When a neutral Mo-on-vanadium antisite defect in MoS$_{2}$Se$_{2}$V [P$\bar{6}$m2, hexagonal] (24-atom cell, from the pure elements) is calculated with PBE+D3(BJ), the formation energy E$_{f}$ is 0.05 eV. We ran PW91 on a 2D sheet of S$_{4}$VW and found that its work function φ is 5.89 eV. We ran DFT-LDA on a neutral Se-on-S antisite in TiSSe [P-3m1] (24-atom cell) and found that its average DOS within approximately ±0.4 eV of the Fermi level is 0.296 states/eV per atom. We ran GGA-PBEsol on C substituting for N (next to 3 Hf and 3 Zr) in HfZrTiN3 [P3m1] (1 in 12) and found that its substitutional energy is 1.83 eV. When a (010) surface slab of In$_{2}$Pd (about 7 Å thick ({100} on the underlying tetragonal axes), with Ga for the outermost In) is calculated with WC, the work function φ is 4.38 eV. When a neutral P vacancy (site 2 of 2) in In3Ga3P2Sb4 [P2] (24-atom cell, from the pure elements) is calculated with GGA-PBE (remark: doubtful), the formation energy E$_{f}$ is 1.53 eV. We ran GGA-PBE on Mg2Pt3O8 [R-3m] and found that its theoretical band gap is 1.79 eV. In experiments on Ru (P63/mmc), the volume is 13.57 Å³/atom (diffraction). When hcp Ru [P63/mmc] is calculated with GGA-PBEsol, the volume per atom is 13.3 Å^3/atom. We ran GGA-PBEsol on a neutral Ta-on-Nb antisite defect in ordered YTa$_{0.5}$Nb$_{0.5}$O$_{4}$ [C2, monoclinic] (48-atom cell, from the pure elements) and found that its formation energy E$_{f}$ is -0.52 eV. Experiment gives CdSe (wurtzite, P63mc) an electron affinity of 4.95 eV (300 K). We ran RPBE on the (110) surface of zinc-blende CdSe [F-43m] (17.2 Å film) and found that its conduction band minimum below the vacuum level is 4.39 eV. When a neutral Sc-on-In antisite defect (site 1 of 3) in In$_{3}$N$_{6}$Sc$_{2}$Y [Cm, monoclinic] (24-atom cell) is calculated with HSE06+D3(BJ), the theoretical width of the largest electronic gap close to E$_{F}$ is 2.480 eV and the theoretical E$_{gap}$ (HOMO-LUMO) is 2.480 eV. We ran GGA-PBE on a (101) slab of tetragonal Ba122 (11.4 Å film) (remark: doubtful) and found that its average DOS within approximately ±0.2 eV of the Fermi level is 1.224 states/eV per atom. We ran BLYP on a Ni-for-Co substitution in CoRuTaTi [P4mm, tetragonal] (25% Ni) and found that its average DOS within approximately ±0.4 eV of the Fermi level is 0.882 states/eV per atom, its DOS spin polarization near E$_{F}$ is 5.34 %, its cell spin magnetic moment is 3.393 μ_B and its largest local spin magnetic moment μ$_{spin}$ is 0.983 μ_B. We ran GGA-PBE on a Ti-for-Nb substitution in Ba$_{3}$Nb$_{2}$O$_{9}$Sr [P$\bar{3}$m1, trigonal] (1 in 4) (remark: doubtful: the moment doesn't fit the electron count, so bands are partly filled on this k-mesh) and found that its cell spin magnetic moment is 0.898 μ_B and its largest local spin magnetic moment μ$_{spin}$ is 0.129 μ_B. We ran DFT-LDA on ordered LiSe$_{0.5}$S$_{0.5}$ [P6$_{3}$mc, hexagonal] (remark: doubtful: the gap is so narrow that the bands may be inverted) and found that its hole conductivity effective mass (directional harmonic mean) is 0.613 m_e. We ran PBEsol+D3(BJ) on a (11$\bar{2}$0) slab of ordered Hg$_{0.5}$Zn$_{0.5}$Se$_{0.5}$Te$_{0.5}$ [P3m1, trigonal] (12.9 Å film) and found that its VBM depth below vacuum is 5.31 eV. As measured, MnNi2Sn (Fm-3m) has a saturation moment per atom of 1 μB (L2_1 Heusler, 3 K, SQUID M(H) extrapolated from 7 T). We ran GGA-PBEsol on Heusler MnNi2Sn [Fm-3m] and found that its net magnetization is 0.99 μ_B/atom. We ran optB88-vdW on a (11-20) film of AlBN2 (about 7 Å thick (on the ordered crystal's own axes), with In for the outermost Al) and found that its VBM depth below vacuum is 4.35 eV. We ran GGA-PBE on the (010) surface of ZrTiS4 [P21/m] (7.3 Å film) (remark: doubtful: it includes the strain energy of another functional's geometry) and found that its surface energy is 0.52 J/m². We ran r²SCAN+SOC on Si$_{4}$TaTi [Amm2, orthorhombic] (remark: doubtful: it includes the strain energy of another functional's geometry) and found that its ΔH$_{f}$ is -0.40 eV/atom. When C substituting for N (next to 3 Al and 3 Sc) in Sc2YAl2N5 [R-3m] (5% C) is calculated with GGA-PBEsol, the cell parameter a is 3.135 Å, the length of lattice vector c is 37.76 Å, the avg. dopant–NN distance (6 neighbors) is 2.185 Å and the ΔV/V (per-atom volumes) is 0.656 %. We ran rev-vdW-DF2 on NbMoWReS8 [Pmm2] and found that its volume per atom is 17.9 Å^3/atom. We ran GGA-PBE on the (10-10) surface of h-ZrRuP [P-62m] (16.7 Å film) (remark: doubtful: it includes the strain energy of another functional's geometry) and found that its surface energy is 2.24 J/m². When a N-for-O substitution (site 4 of 8) in ordered Hf$_{0.25}$Zr$_{0.25}$Ti$_{0.5}$O$_{2}$ [Pmm2, orthorhombic] (1 in 16) is calculated with PBE0 (remark: doubtful), the theoretical width of the largest electronic gap close to E$_{F}$ is 2.878 eV.